[HSE06] SnLi₂Ni₅ [I4/mmm]: volume = 11.7 Å³/atom
[vdW-DF-cx] tetradymite-type Sb₂SeTe₂, (11-20) in-plane biaxial strain of -2%: volume = 30.1 Å³/atom; vs experiment: unstrained Sb2SeTe2 (R-3m): volume 30.32 Å³/atom (302 K, diffraction)
[HSE06] Bi₂CN₂O₂ [P-3m1], (10-10) in-plane biaxial strain of +1.2%: volume = 15.7 Å³/atom
[PBEsol] MnPt9Au2 [P4/mmm], -1.5% biaxial strain in the (100) plane: volume = 15.0 Å³/atom
[PBEsol] VNb₂Ta₂N₅ [P-6m2], (0001) in-plane biaxial strain of +3%: volume = 10.8 Å³/atom
[SevenNet-l3i5 (machine-learned potential)] Ir3Pb7 [Im-3m]: volume = 24.6 Å³/atom
[PET-OMat-S (machine-learned potential)] Al₃Ni₂CoRu₂ [R3m], uniaxial strain ε = +2% along [1-100]: volume = 12.7 Å³/atom
[SevenNet-0 (machine-learned potential)] TiAlCu3 [R3m], R3m order with 57% unlike pairs: volume = 13.3 Å³/atom
[r2SCAN] ZnHgMg₂S₄ [Cm], (010) in-plane biaxial strain of +1.5%: volume = 22.9 Å³/atom
[SCAN] L12 Pd₃Y: volume = 17.0 Å³/atom; vs experiment: volume 16.89 Å³/atom (diffraction)
[PET-OMAD-S (machine-learned potential)] A15 Mo₃Si: volume = 14.3 Å³/atom; vs experiment: volume 14.58 Å³/atom (diffraction)
[PBEsol] Zr₃O [P-31c]: volume = 17.5 Å³/atom; vs experiment: Zr3O (R-3c): volume 17.83 Å³/atom (diffraction)
[LDA] Lu2PN2 [I4/mmm]: volume = 14.7 Å³/atom
[LDA] SiCl₃ [R-3], at 0.5 GPa: volume = 24.6 Å³/atom
[r2SCAN] IrPtCo3Al5 [P4mm]: volume = 12.4 Å³/atom
[GFN1-xTB (tight binding)] AlB3P3As [Cm]: volume = 14.5 Å³/atom
[CHGNet 0.3.0 (machine-learned potential)] reidite (ZrSiO4) [I41/a]: volume = 10.2 Å³/atom; vs experiment: volume 9.81 Å³/atom (diffraction)
[r2SCAN] cubic TaScPb₂O₆: volume = 13.5 Å³/atom
[r2SCAN] Zn2SiO4-V [Imma], +3% biaxial strain in the (001) plane: volume = 10.2 Å³/atom; vs experiment: unstrained Zn2SiO4 (Imma): volume 9.90 Å³/atom (diffraction)
[Stillinger-Weber (force field)] Hg3S2Se [P-4m2], P-4m2 order with 44% unlike pairs: volume = 26.1 Å³/atom
[r2SCAN] Pt₄GeS₄Se [R3m]: volume = 16.7 Å³/atom
[HSE06] AlGaFe [I4mm], at 2 GPa: volume = 12.3 Å³/atom
[HSE06] Cd₂Li₂TlRbTe₄ [C222]: volume = 31.7 Å³/atom
[PBEsol] Al₃Co₄Ti [I4/mmm], at 9 GPa: volume = 11.2 Å³/atom
[PBEsol] Zn₄Cd₂Se₃Te₃ [P3m1]: volume = 27.1 Å³/atom
[TM] Pt₆Ti₂B [Fm-3m]: volume = 14.5 Å³/atom
[HSE06] NiPbC₂O₆ [R-3m], at 2.5 GPa: volume = 11.4 Å³/atom
[r2SCAN] Zn₅Hg₂S₅Se₂ [R3m]: volume = 22.2 Å³/atom
[vdW-DF2] CoAsO₄ [C2/m]: volume = 11.5 Å³/atom
[PET-OMat-S (machine-learned potential)] beta-SnCsBr₃, (001) in-plane biaxial strain of +1.5%: volume = 41.6 Å³/atom
[r2SCAN] W₂NbGe₂Si₄ [Fmm2], uniaxial strain ε = -2.25% along [010]: volume = 14.1 Å³/atom
[vdW-DF2] Ba4GeTeIBr [Imma], Imma order with 100% unlike pairs: volume = 45.7 Å³/atom